[MACE-MPA-0 (machine-learned potential)] Zn2TeSe (#156) (remark: without LO-TO splitting): highest Γ-point phonon frequency = 209 cm^-1
[PBE+D3(BJ)] Sn2TiS3Se3 (#156), +0.8% isotropic strain within the (0001) plane: V/N = 22.8 Å³ per atom
[PBE] Co4LaC (#191): lattice parameter a = 5.111 Å, unit cell dimension c = 6.710 Å
[r²SCAN+D4] trigonal Te (P3121): V/N = 34.7 Å³ per atom; vs experimental value: volume = 33.99 Å³/atom (diffraction)
[RPBE] SiSe2 (#152): V/N = 28.4 Å³ per atom; vs experimental value: SiSe2 (Ibam): volume = 28.25 Å³/atom (diffraction)
[PET-MAD-S 1.6 (machine-learned potential)] InAgSTe (#24), -1.5% [010] uniaxial strain: strain energy per atom = 0.498 meV atom⁻¹, σ (uniaxial, tension positive) = -0.364 GPa
[LDA] RuO4 (#15), under an applied pressure of 4 GPa (remark: doubtful): orientationally averaged effective hole mass (harmonic average) = 1.372 m_0
[MS2] W2TaGe3Si3 (#107): theoretical VBM–CBM gap = 0.00 eV